Calculated properties

When Na2SnS3 in P2_1 is calculated with DFT-r2SCAN, the density is 3.07 g/cm³ and the cohesive energy is 3.34 eV/atom. In experiments on Na2SnS3 (α (low-temperature), monoclinic, C2/c), the density is 3.39 g/cm³ (experimental density).

When γ-CuBr in F-43m is calculated with DFT-r2SCAN, the volume is 22.6 Å³ per atom. Experiment gives CuBr (F-43m) a volume of 23.03 Å³/atom (diffraction).